Computed values

[PBEsol] V₂NH [P3̄m1, #164]: elastic shear modulus = 142 GPa, modulus of elasticity = 359 GPa
[r²SCAN+U] Al₂TiV₂O₁₀ [P1̄, #2], temperature: 300: c-axis lattice thermal conductivity at 300 K from the Boltzmann transport equation with r2SCAN+U = 10.46 W/m·K
[an independent-particle absorption spectrum (r²SCAN, shifted to HSE06's gap)] AgUS₃ [Pnma, #62]: computed absorption onset relative to the band gap = 0.13 eV, optical anisotropy Δn (589 nm) = 0.371, RI at 589 nm = 3.57
[HSE06, with r²SCAN's spin-orbit correction] Ca₂Ga₂O₅ [Ima2, #46], wavelength: 248, thickness: 2000, diameter: 80, bias: 5, gap: HSE06, bands: semilocal: computed photodiode band gap = 4.03 eV
[G0W0 with spin-orbit coupling] Cs₄KSiBiAs₂ [P2₁/m, #11]: computed Eg = 1.2 eV
[phonons alone in r²SCAN, at 300 K] Mg₂AgB₃ [Cmcm, #63]: r2SCAN electron mean free path at 300 K = 16.2 nm
[r2SCAN] Al4C2SeS [I-4], (101) surface (remark: may be polar): surface energy γ = 1.7 J m⁻²
[r2SCAN] copper indium ditelluride [I4̄2d, #122]: atomic volume = 30 Å3/atom [experimental value: volume 29.33 Å³/atom (diffraction)]
[r2SCAN] CsInSb4 [I-4m2]: magnetic moment = 0.0 μ_B/atom
[DD-RSH-CAM] LiMgAlF₆ [P312, #149]: computed bandgap difference (lowest direct − fundamental, DD-RSH-CAM) = 0.00 eV
[r2SCAN] RuBe₃ [I4/mmm, #139], (213) slab: surface energy γ = 2.5 J m⁻²
[r2SCAN] Ti2V2C3 [Cmmm]: enthalpy of formation = -0.8 eV atom⁻¹
[r2SCAN] InAl3As4 [P-43m]: crystallographic density Dx = 4.26 g/cc, decomposition energy (negative if stable) = 11 meV per atom, cohesive energy of the solid = 3.64 eV atom⁻¹
[r2SCAN] Sc₆O₅N [C2/m, #12]: r2SCAN superconducting gap anisotropy on the Fermi surface = 57 %, ξ_clean (r²SCAN) = 167 nm, defect-free London length λL = 46 nm, twice the first moment of the Eliashberg function α²F(ω) in r2SCAN = 752 meV², logarithmic moment ω_log of the Eliashberg spectral function at the r2SCAN level = 34.0 meV
[r²SCAN+U] Ba6Ni5O15 [R32]: crystallographic density Dx = 6.21 g/cc, decomposition energy (negative if stable) = -4 meV per atom
[r2SCAN] Y₄Mg₃In₁₄Sn₃N₂₄ [Cm, #8]: elastic shear modulus = 60 GPa, modulus of elasticity = 158 GPa
[r2SCAN] MgCu4Sn [F-43m]: elastic shear modulus = 64 GPa, modulus of elasticity = 162 GPa
[HSE06+D3] bismuth sulphide [Pnma, #62]: computed smallest direct gap = 1.92 eV, crystallographic density Dx = 7.23 g/cc, decomposition energy (negative if stable) = -90 meV per atom [experimental value: density 6.78 g/cm³ (bismuthinite, natural mineral); Bi2S3 (Pnma): smallest direct gap 1.7 eV (electrodeposited film)]
[r2SCAN] CoCrO3 [R3c]: elastic shear modulus = 136 GPa, modulus of elasticity = 346 GPa
[G0W0@r²SCAN] Mg₃VS₄ [Pm3̄m, #221], start: r²SCAN: r2SCAN+G0W0 band gap = 2.77 eV, smallest direct QP gap between same-spin bands from single-shot GW on r2SCAN = 2.99 eV, CBM exchange splitting ΔEex (G₀W₀/r²SCAN) = 0.00 eV, energy separation between the spin-up and spin-down valence band maxima in single-shot GW starting from r2SCAN = 0.00 eV
[r2SCAN] SrB4S7 [Pmn21]: crystallographic density Dx = 3.04 g/cc, decomposition energy (negative if stable) = 15 meV per atom, cohesive energy of the solid = 4.77 eV atom⁻¹
[derived from AMSET without the carriers' screening of phonons (r²SCAN's bands fitted to HSE06's, with spin-orbit coupling), and from the phonons' Boltzmann equation (r²SCAN+rVV10)] PdSeS [P2₁2₁2₁, #19], temperature: 300: peak n-type ZT at 300 K with the calculated lattice thermal conductivity = 0.09
[r2SCAN] Be₂TeSe [P4̄m2, #115], (100) slab: surface energy γ = 0.5 J m⁻²
[PBEsol] Sc₃Zn₂Al₆Ge [Pmmm, #47], (001) slab: surface energy γ = 1.4 J m⁻²
[r2SCAN] VFe₃ [Fm3̄m, #225]: site magnetic moment (max.) = 2.68 μB, saturation magnetisation μ_0M_s = 1.31 T, abs((N_↑ − N_↓)/(N_↑ + N_↓)) at EF = 26 %
[r²SCAN+U] Mg₁₆Ni₂₁O₄₀ [C2/m, #12]: enthalpy of formation = -1.9 eV atom⁻¹
[r2SCAN] Cu2S [P43212]: enthalpy of formation = -0.2 eV atom⁻¹ [experimental value: Cu2S (α): formation enthalpy -79.5 kJ/mol, or -0.275 eV/atom (298.15 K)]
[G0W0 with spin-orbit coupling] lithium niobate-type magnesium metagermanate: computed Eg = 5.6 eV [experimental value: MgGeO3 (Pbca): optical gap 5.68 eV (polycrystal, 295 K, diffuse reflectance)]
[r²SCAN+rVV10] Tb2OBr3 [C2/m], (10-1) surface: surface energy γ = 0.2 J m⁻²
[r2SCAN] bismuth sesquioxide [P4̄2₁c, #114]: clamped-ion permittivity ε∞ computed with the r2SCAN functional = 5.97
[r2SCAN] BaTeF₆ [P2₁2₁2₁, #19]: magnetic moment = 0.0 μ_B/atom
[the Boltzmann equation for a metal (r²SCAN, scaled by Ziman's formula, with PBEsol's spin-orbit correction)] L10 PtHg: r2SCAN Ziman electron-phonon resistivity at 77 K, SOC-corrected where applicable = 1.19 μΩ cm